First-principles data

Crystal  Space group  Case  Functional  Remark  Result  observed
TlGaSiO4  Pna21  temperature: 300  Boltzmann equation in PET-MAD, on a structure that the potential relaxed and DFT didn't  -  off-diagonal fraction κ<sub>OD</sub>/κ<sub>L</sub> at 300 K (phonon Boltzmann transport, MLFF) 38.70 %; relative contribution of four-phonon processes to the scattering of heat-carrying modes at 300 K, from the Boltzmann transport equation with a machine-learned potential 17.2 %; cutoff MFP giving half of the total lattice thermal conductivity at 300 K by the BTE with a machine-learned force field 3.1 nm; a-axis lattice thermal conductivity at 300 K (BTE, machine-learned potential) 0.88 W m-1 K-1; lattice contribution to the thermal conductivity along b at 300 K (Boltzmann transport, ML interatomic potential) 0.74 W m-1 K-1; MLIP-based BTE lattice thermal conductivity along c at 300 K 0.81 W m-1 K-1  -
KAlTi<sub>7</sub>O<sub>16</sub>  Pm, #6  -  B3LYP  -  V/N 15.6 Å³/atom  -
HfPdGe(210) surface  F-43m, #216  -  r2SCAN  may be polar  specific surface energy 2.06 J m-2  -
Ca<sub>3</sub>SnO<sub>2</sub>  P6<sub>3</sub>/mmc, #194  -  r2SCAN  -  bulk modulus 80 GPa  -
LiNbMoO<sub>6</sub>  Pbcn, #60  -  r2SCANh  -  magnetization M 0.00 Bohr magnetons per atom  -
Rb6BaSnNb6O21  R3  -  r2SCAN  -  shear modulus μ 48 GPa; Young's modulus 126 GPa  -
MnGa<sub>3</sub>O<sub>6</sub>  P1, #1  -  r2SCAN+U, an upper bound  -  barrier height ΔE for switching the polarization from +P to −P 151.7 meV atom⁻¹  -
Cu<sub>13</sub>Mg<sub>6</sub>Co<sub>3</sub>RhSb<sub>3</sub>O<sub>26</sub>  C2, #5  -  r2SCAN+U  -  bulk modulus 148 GPa  -
LiVO<sub>3</sub>  R3c, #161  -  r2SCAN  -  high-frequency relative permittivity 5.44; frequency of the lowest-lying optic mode at the zone centre 184 cm⁻¹; maximum phonon frequency ω<sub>max</sub> at Γ (with NAC) 930 cm⁻¹; average polar-mode frequency ⟨ω⟩ 281 cm⁻¹  -
Ca<sub>2</sub>ZnAs<sub>2</sub>  Pm, #6  -  HSE06  -  calculated direct gap E<sub>g</sub>^dir 0.66 eV  -
GeSi<sub>3</sub>(0001) surface  R-3m, #166  -  r2SCAN  -  specific surface energy 1.48 J m-2  -
Y3C12As2  P-3m1  -  rev-vdW-DF2  -  magnetization M 0.00 Bohr magnetons per atom  -
Cs<sub>2</sub>Pb<sub>2</sub>O<sub>3</sub>  I2<sub>1</sub>3, #199  -  r2SCAN  -  mass per unit volume 6.37 g/cm³; ΔE vs. competing phases -52 meV atom⁻¹; E<sub>coh</sub> per atom 3.61 eV per atom  -
AlB2-type TiB<sub>2</sub>  -  -  r2SCAN  -  shear modulus μ 268 GPa; Young's modulus 599 GPa  shear modulus = 263 GPa (isotropic average), Young's modulus = 530 GPa (powder, reinforcement particulate)
GaTi<sub>3</sub>Ge<sub>3</sub>TaO<sub>16</sub>  Cmmm, #65  -  r2SCAN  -  magnetization M 0.00 Bohr magnetons per atom  -
Cu<sub>2</sub>MnF<sub>6</sub>  C2/m, #12  -  r2SCANh  -  maximum local moment m<sub>max</sub> 4.18 Bohr magnetons; volume magnetization μ<sub>0M</sub> 0.00 T; energetic preference for ferromagnetism over the lowest-lying alternative ordering -24 meV per magnetic atom  -
In3SbTe3  Cm  temperature: 300  Boltzmann equation in r2SCAN+rVV10  -  average lattice thermal conductivity at 300 K from the Boltzmann transport equation with r2SCAN 1.69 W m-1 K-1; worst-direction phonon thermal conductivity k<sub>ph</sub> at 300 K (Boltzmann transport, r2SCAN) 1.12 W m-1 K-1; ratio of κ<sub>L</sub> in the most conductive direction to that in the least conductive at 300 K (Boltzmann transport, r²SCAN) 2.32; average phonon linewidth-to-frequency ratio at 300 K from the Boltzmann transport equation with r2SCAN 1.88 %; r2SCAN BTE coherent share of κ<sub>lat</sub> at 300 K 2.89 %  -
BeGa<sub>2</sub>Se<sub>4</sub>  I-4, #82  -  r2SCAN+rVV10  -  V/N 22.0 Å³/atom  -
Mg<sub>2</sub>Sb<sub>2</sub>Te<sub>5</sub>  P-3m1, #164  -  rev-vdW-DF2  -  formation energy per atom -0.44 eV per atom  -
Zn<sub>4</sub>Ge<sub>3</sub>Se<sub>10</sub>  I-42d, #122  -  r2SCAN+rVV10  -  formation energy per atom -0.54 eV per atom  -
RhSbAs  P2<sub>1</sub>/c, #14  -  r2SCAN+rVV10  -  mass per unit volume 8.50 g/cm³; ΔE vs. competing phases -25 meV atom⁻¹; E<sub>coh</sub> per atom 4.46 eV per atom  density = 8.55 g/cm³ (arsenopyrite, 298 K)
SnO  R3, #146  -  r2SCAN+rVV10  -  V/N 18.2 Å³/atom  SnO (P4/nmm): volume = 18.13 Å³/atom (296 K, diffraction)
Sr<sub>5</sub>Ti<sub>2</sub>N<sub>6</sub>  C2/c, #15  -  HSE06  -  V/N 18.4 Å³/atom  -
Na<sub>4</sub>TeI<sub>2</sub>  I4/mmm, #139  -  r2SCAN+rVV10  -  mass per unit volume 3.38 g/cm³; E<sub>coh</sub> per atom 2.66 eV per atom  -